Compound; Space group; System; Theory; Remark; Result; experimental value
hexagonal PtNi5; No. 187; -; DFT (LDA); -; V/N 11.2 A^3/atom; -
tetragonal Ru2CuAl3; No. 123; -; DFT-r2SCAN; -; room-temperature resistivity 7.7 μΩ cm; -
hexagonal CuSn; No. 191; -; DFT-HSE06; -; V/N 19.5 A^3/atom; CuSn (P63/mmc): volume = 19.33 Å³/atom (diffraction)
tetragonal Na2CuSbS4; No. 121; -; DFT-r2SCAN; doubtful; reciprocal of the direction-averaged inverse hole effective mass 0.963 m_e; -
hexagonal V4SnC2Se; No. 187; -; DFT-PBEsol; -; formation energy -0.55 eV/atom; -
trigonal Sc3SbBi2; No. 164; -; HSE03+SOC; -; V/N 26.3 A^3/atom; -
monoclinic Ta2Nb3W; No. 8; -; optPBE-vdW; -; V/N 17.9 A^3/atom; -
hexagonal yttrium oxide; No. 164; +2.25% uniaxial strain along [1-100], other dimensions held; BEEF-vdW; -; "E(ε) − E(0) 4.705 meV atom⁻¹; σ (uniaxial, tension positive) 5.010 GPa"; -
trigonal Hg4Zn2S3Se3; No. 156; -1.5% biaxial strain in the (0001) plane; revPBE0; -; computed minimum direct energy gap 1.058 eV; -
hexagonal Ti6AgSn2; No. 189; -; DFT-r2SCAN; -; "ρ_calc 6.354 g/cm^3; average distance from each atom to its closest neighbor 2.741 angstrom; cell length a 7.569 angstrom; c 3.332 angstrom; avg. NN distance at the Ag site (6 neighbors) 2.616 angstrom"; -
monoclinic K2Li2PbO4; No. 12; -; MACE-MPA-0 (machine-learned potential); -; B_0 58 GPa; -
orthorhombic tantalum phosphide; No. 62; -; DFT-r2SCAN; -; density of states within about 0.2 eV of the Fermi energy 0.373 states/eV per atom; -
tetragonal Pd2CuGa; No. 123; -; DFT-PBEsol; without LO-TO splitting; highest-frequency Γ mode without LO–TO splitting 232 cm^-1; -
orthorhombic AuPd2Al4; No. 65; -; DFT-PBEsol; -; formation energy -0.64 eV/atom; -
rhombohedral MgZn3O4; No. 166; at 8 GPa; TASK; -; computed E_g 3.36 eV; Mg0.25Zn0.75O (alloy, wurtzite, P63mc): band gap = 3.8 eV (film, 300 K, optical absorption)
tetragonal Zr2N2O; No. 139; -; SevenNet-l3i5 (machine-learned potential); -; "elastic stiffness coefficient c44 16.10 GPa; ν_H 0.396; v_L (polycrystal) 6.704 km s⁻¹; v_t (polycrystal) 2.786 km s⁻¹; Θ_D (elastic) 356.0 K"; -
orthorhombic Ga3Al2AsP4; No. 44; -; DFT-PBEsol; -; formation energy -0.45 eV/atom; -
orthorhombic CH3Cl; No. 36; -; r2SCAN+D3(BJ); -; computed E_g 6.10 eV; -
hexagonal Zr4RuAlN2; No. 187; -; PET-MAD-S 1.6 (machine-learned potential); -; "elastic stiffness coefficient c44 78.41 GPa; ν_H 0.259; v_L (polycrystal) 6.399 km s⁻¹; v_t (polycrystal) 3.651 km s⁻¹; Θ_D (elastic) 481.5 K"; -
orthorhombic Ca2Y2AgAuTe6; No. 38; +2% biaxial strain in the (001) plane; DFT-r2SCAN; -; V/N 30.4 A^3/atom; -
tetragonal TiAg5; No. 123; -; DFT-HSE06; doubtful: a missing or small moment may come from starting with too little spin, or none; density of states within about 0.2 eV of the Fermi energy 0.515 states/eV per atom; -
trigonal Mg2Hg3Zn3Se8; No. 156; -; DFT-r2SCAN; -; V/N 26.1 A^3/atom; -
ZrMoTi2Si4; Pm; -; PET-OMAD-S (machine-learned potential); -; formation energy -0.77 eV/atom; -
RaBa2Se3; P-3m1; -; DFT-HSE06; -; V/N 37.6 A^3/atom; -